Simulation summary

cubic Mo5 Ta3 (space group Im-3m) / PET-OMat-S (machine-learned potential) / modulus of rigidity (Hill average): 77.15 GPa / polycrystalline Young's modulus (Hill): 208.2 GPa / elastic stiffness coefficient c11: 372.1 GPa / elastic stiffness coefficient c12: 158.6 GPa / elastic stiffness coefficient c44: 61.93 GPa / VRH Poisson's ratio: 0.349
cubic Al2 Cu1 Ni1 (space group Fm-3m) / PET-OMat-S (machine-learned potential) / modulus of rigidity (Hill average): 56.39 GPa / polycrystalline Young's modulus (Hill): 149.2 GPa / elastic stiffness coefficient c11: 170.7 GPa / elastic stiffness coefficient c12: 125.3 GPa / elastic stiffness coefficient c44: 102.0 GPa / VRH Poisson's ratio: 0.323
Ce4Pd8CuPtGa6 (space group I-42m) / PET-OMat-S (machine-learned potential) / modulus of rigidity (Hill average): 19.10 GPa / polycrystalline Young's modulus (Hill): 53.65 GPa / highest phonon frequency at q = 0 for the cell used in the calculation: 249.9 cm⁻¹ / excess enthalpy over a mechanical mixture of P-4m2 Ce2Pd4CuGa3 and P-4m2 Ce2Pd4PtGa3: -3.477 meV per atom / VRH Poisson's ratio: 0.404 / polycrystalline P-wave velocity: 3.616 km/s
Ti3VZnAlC2 (space group Cm) / MACE-MPA-0 (machine-learned potential) / modulus of rigidity (Hill average): 79.78 GPa / polycrystalline Young's modulus (Hill): 201.2 GPa / highest phonon frequency at q = 0 for the cell used in the calculation: 632.2 cm⁻¹ / excess enthalpy over a mechanical mixture of P-6m2 V4ZnAlC2 and P-6m2 Ti4ZnAlC2: 3.688 meV per atom / VRH Poisson's ratio: 0.261 / polycrystalline P-wave velocity: 7.164 km/s
trigonal F9 Ga1 Sc2 (space group P-3m1) / PET-MAD-S 1.6 (machine-learned potential) / modulus of rigidity (Hill average): 46.46 GPa / polycrystalline Young's modulus (Hill): 121.1 GPa / highest phonon frequency at q = 0 for the cell used in the calculation: 673.8 cm⁻¹ / excess enthalpy over a mechanical mixture of Pm-3m ScF3 and Pm-3m GaF3: -4.612 meV per atom / VRH Poisson's ratio: 0.303 / polycrystalline P-wave velocity: 7.422 km/s
rhombohedral Bi1 La3 O12 Pb2 Sn2 (space group R3) / MACE-MPA-0+D3(BJ) (machine-learned potential) / modulus of rigidity (Hill average): 27.63 GPa / polycrystalline Young's modulus (Hill): 73.54 GPa / elastic stiffness coefficient c11: 164.5 GPa / elastic stiffness coefficient c12: 100.2 GPa / elastic stiffness coefficient c13: 56.12 GPa / elastic stiffness coefficient c33: 55.08 GPa
monoclinic Fe2 Ir3 Pt3 Rh1 (space group Cm) / MACE-MPA-0 (machine-learned potential) (remark: not the ground state) / modulus of rigidity (Hill average): 128.6 GPa / polycrystalline Young's modulus (Hill): 334.1 GPa / highest phonon frequency at q = 0 for the cell used in the calculation: 201.6 cm⁻¹ / excess enthalpy over a mechanical mixture of C2/m Fe2Ir4Pt3 and C2/m Fe2Rh4Pt3: -5.988 meV per atom / VRH Poisson's ratio: 0.299 / polycrystalline P-wave velocity: 5.039 km/s
orthorhombic As2 Cd3 Cs1 P1 Zn1 (space group Fmmm) / SevenNet-l3i5 (machine-learned potential) / modulus of rigidity (Hill average): 10.77 GPa / polycrystalline Young's modulus (Hill): 28.32 GPa / highest phonon frequency at q = 0 for the cell used in the calculation: 222.3 cm⁻¹ / VRH Poisson's ratio: 0.315 / polycrystalline P-wave velocity: 2.688 km/s / isotropic aggregate VS: 1.397 km/s
tetragonal Al1 Au1 Ta2 (space group I4/mmm) / PET-MAD-S 1.6 (machine-learned potential) / modulus of rigidity (Hill average): 54.85 GPa / polycrystalline Young's modulus (Hill): 149.8 GPa / VRH Poisson's ratio: 0.365
trigonal dimagnesium silicate (space group P-3m1) / rigid-ion Morse (force field) / modulus of rigidity (Hill average): 56.33 GPa / polycrystalline Young's modulus (Hill): 145.1 GPa / elastic stiffness coefficient c11: 154.7 GPa / elastic stiffness coefficient c12: 80.61 GPa / elastic stiffness coefficient c13: 68.16 GPa / elastic stiffness coefficient c33: 324.7 GPa [lab value: Mg2SiO4 (Pnma): Young's modulus = 198 GPa (296 K, from the bulk modulus and Poisson's ratio measured by Chung); Mg2SiO4 (wadsleyite (β)): shear modulus = 115 GPa (single crystal, 298 K, aggregate average, Brillouin scattering)]
tetragonal ordered Cd0.25Zn0.75O (space group I-42m) / SevenNet-l3i5 (machine-learned potential) / modulus of rigidity (Hill average): 31.31 GPa / polycrystalline Young's modulus (Hill): 86.60 GPa / elastic stiffness coefficient c11: 146.2 GPa / elastic stiffness coefficient c12: 114.3 GPa / elastic stiffness coefficient c13: 113.2 GPa / elastic stiffness coefficient c33: 138.1 GPa
tetragonal Al1 Mn2 Mo1 (space group P4/mmm) / PET-OMat-S (machine-learned potential) / modulus of rigidity (Hill average): 95.22 GPa / polycrystalline Young's modulus (Hill): 247.2 GPa / elastic stiffness coefficient c11: 333.0 GPa / elastic stiffness coefficient c12: 118.7 GPa / elastic stiffness coefficient c13: 146.7 GPa / elastic stiffness coefficient c33: 346.5 GPa
tetragonal Hf1 O8 Sn1 Zr2 (space group P-42m) / PBEsol / modulus of rigidity (Hill average): 55.18 GPa / polycrystalline Young's modulus (Hill): 153.2 GPa / excess enthalpy over a mechanical mixture of P-43m Zr3SnO8 and P-43m Hf3SnO8: -0.200 meV per atom / VRH Poisson's ratio: 0.388 / polycrystalline P-wave velocity: 6.285 km/s / isotropic aggregate VS: 2.690 km/s
orthorhombic Mo1 Re3 Sn4 W4 (space group Amm2) / SevenNet-l3i5 (machine-learned potential) / modulus of rigidity (Hill average): 37.11 GPa / polycrystalline Young's modulus (Hill): 103.0 GPa / highest phonon frequency at q = 0 for the cell used in the calculation: 188.9 cm⁻¹ / excess enthalpy over a mechanical mixture of I4/mmm WMoSn and I4/mmm WReSn: 32.37 meV per atom / VRH Poisson's ratio: 0.388 / polycrystalline P-wave velocity: 3.886 km/s
KI (space group Fm-3m) / PET-OMAD-S (machine-learned potential) / modulus of rigidity (Hill average): 5.42 GPa / polycrystalline Young's modulus (Hill): 14.16 GPa / elastic stiffness coefficient c11: 27.90 GPa / elastic stiffness coefficient c12: 4.41 GPa / elastic stiffness coefficient c44: 3.03 GPa / VRH Poisson's ratio: 0.307 [lab value: shear modulus = 6.21 GPa, Young's modulus = 14 GPa, C11 = 27.5 GPa (single crystal, 300 K), C12 = 4.3 GPa (rocksalt), C44 = 3.64 GPa (ultrasonic pulse technique), Poisson's ratio = 0.29 (isotropic average of measured elastic constants)]
Cr3GaC (space group Cmcm) / MACE-MPA-0 (machine-learned potential) / modulus of rigidity (Hill average): 82.77 GPa / polycrystalline Young's modulus (Hill): 213.4 GPa / VRH Poisson's ratio: 0.289 / polycrystalline P-wave velocity: 6.299 km/s / isotropic aggregate VS: 3.431 km/s / θD from elastic constants: 508.9 K
Au2Cu3 (space group R-3m) / EAM (force field) / modulus of rigidity (Hill average): 36.03 GPa / polycrystalline Young's modulus (Hill): 99.02 GPa / elastic stiffness coefficient c11: 193.3 GPa / elastic stiffness coefficient c12: 106.6 GPa / elastic stiffness coefficient c13: 95.09 GPa / elastic stiffness coefficient c33: 200.4 GPa
orthorhombic Al1 N1 O2 Zn2 (space group Cmc2_1) / MACE-MPA-0 (machine-learned potential) / modulus of rigidity (Hill average): 59.47 GPa / polycrystalline Young's modulus (Hill): 156.0 GPa / VRH Poisson's ratio: 0.312 / polycrystalline P-wave velocity: 6.704 km/s / isotropic aggregate VS: 3.505 km/s / θD from elastic constants: 515.0 K
hexagonal Ge1 Hf1 Zr1 (space group P-62m) / MACE-MPA-0 (machine-learned potential) / modulus of rigidity (Hill average): 64.12 GPa / polycrystalline Young's modulus (Hill): 165.9 GPa / elastic stiffness coefficient c11: 214.0 GPa / elastic stiffness coefficient c12: 100.2 GPa / elastic stiffness coefficient c13: 100.2 GPa / elastic stiffness coefficient c33: 182.0 GPa
monoclinic ordered MgSe0.6S0.2Te0.2 (space group Cm) / PET-OMAD-S (machine-learned potential) / modulus of rigidity (Hill average): 39.74 GPa / polycrystalline Young's modulus (Hill): 97.77 GPa / highest phonon frequency at q = 0 for the cell used in the calculation: 287.7 cm⁻¹ / excess enthalpy over a mechanical mixture of I4/m Mg5Se4Te and I4/m Mg5S4Te: 3.575 meV per atom / VRH Poisson's ratio: 0.230 / polycrystalline P-wave velocity: 5.233 km/s
monoclinic ordered Sn0.3125Ge0.25Si0.4375 (space group Pm) / PBEsol / modulus of rigidity (Hill average): 32.89 GPa / polycrystalline Young's modulus (Hill): 84.08 GPa / VRH Poisson's ratio: 0.278 / calculated Vickers hardness (empirical relation): 4.966 GPa
rhombohedral Al3 Cu1 Ni3 (space group R3m) / EAM (force field) (remark: doubtful: it relaxed to a cell whose proportions differ from the given one's by over 8%) / modulus of rigidity (Hill average): 30.31 GPa / polycrystalline Young's modulus (Hill): 79.20 GPa / elastic stiffness coefficient c11: 106.4 GPa / elastic stiffness coefficient c12: 43.72 GPa / elastic stiffness coefficient c13: 42.59 GPa / elastic stiffness coefficient c33: 149.2 GPa
cubic Al4 Cr1 Mn4 Mo4 W3 (space group P-43m) / SevenNet-0 (machine-learned potential) (remark: not the ground state) / modulus of rigidity (Hill average): 44.63 GPa / polycrystalline Young's modulus (Hill): 123.9 GPa / highest phonon frequency at q = 0 for the cell used in the calculation: 317.3 cm⁻¹ / excess enthalpy over a mechanical mixture of F-43m MoCrMnAl and F-43m MoWMnAl: -5.771 meV per atom / VRH Poisson's ratio: 0.388 / polycrystalline P-wave velocity: 5.050 km/s
monoclinic ordered K2PtTe0.5Se1.5 (space group Cm) / PET-OMAD-S (machine-learned potential) / modulus of rigidity (Hill average): 13.25 GPa / polycrystalline Young's modulus (Hill): 34.33 GPa / highest phonon frequency at q = 0 for the cell used in the calculation: 208.9 cm⁻¹ / excess enthalpy over a mechanical mixture of Immm K2PtTe2 and Immm K2PtSe2: 9.116 meV per atom / VRH Poisson's ratio: 0.295 / polycrystalline P-wave velocity: 2.895 km/s